Crystal; Symmetry; Method; Volume [Å³ per atom]; experiment
SrZnO2; Pnma; PET-MAD-S 1.6 (machine-learned potential); 13.7; volume = 13.90 Å³/atom (diffraction)
MgCdSeTe; Cc; PET-MAD-S 1.6 (machine-learned potential); 30.8; -
BaSrSi; F-43m; DFT (LDA); 36.9; -
nadorite (PbSbO2Cl); -; MS0; 19.1; volume = 18.69 Å³/atom (diffraction)